ordered YAl0.5Ga0.5O3 [R-3] | DFT (PBEsol) | energy of formation -3.1 eV per atom
HgGeBr3Cl3, 2D sheet | r2SCAN meta-GGA (remark: doubtful: it includes the strain energy of another functional's geometry) | energy of formation -0.7 eV per atom
YSc3O6 [R3] | DFT (PBEsol) (remark: doubtful: it includes the strain energy of another functional's geometry) | energy of formation -3.6 eV per atom
ZrSn3S8 [P-3m1] | DFT-LDA (remark: doubtful: it includes the strain energy of another functional's geometry) | energy of formation -0.7 eV per atom
FeSeS [Pmn21] | DFT (PBEsol) | energy of formation -0.6 eV per atom
ordered InSe0.75S0.25 [R3m] | PBE+D3(BJ) | energy of formation -0.5 eV per atom
Bi2Sb2SeTe5 [Cm], sheet, 1 layer | PBE+D3(BJ) | energy of formation -0.1 eV per atom
InSbTe3 [R3m] | PBEsol+D3(BJ) (remark: doubtful: it includes the strain energy of another functional's geometry) | energy of formation -0.2 eV per atom
TaNbW2O8 [Cmm2] | WC (remark: doubtful: it includes the strain energy of another functional's geometry) | energy of formation -2.3 eV per atom
Al3PAsSb [Cm] | r2SCAN meta-GGA (remark: doubtful: it includes the strain energy of another functional's geometry) | energy of formation -0.5 eV per atom
AuSbS2 [P4mm] | PBE+D3(BJ) | energy of formation -0.1 eV per atom
NbTe4 [P4/mcc] | SevenNet-0 (machine-learned potential) | energy of formation -0.4 eV per atom
andalusite (Al2SiO5) | MACE-MPA-0 (machine-learned potential) | energy of formation -3.1 eV per atom [observed: formation enthalpy = -2592 kJ/mol (298 K, NIST-JANAF thermochemical tables)]
Mg2ClBr3 [P2/m] | SevenNet-0+D3(BJ) (machine-learned potential) | energy of formation -1.8 eV per atom
Pb4SnSeTe2S2 [Imm2] | PET-MAD-S 1.6 (machine-learned potential) | energy of formation -0.5 eV per atom
Ge2CO2 [I-4m2], 2D sheet, 1-layer | PBEsol+D3(BJ) (remark: doubtful: it includes the strain energy of another functional's geometry) | energy of formation -0.6 eV per atom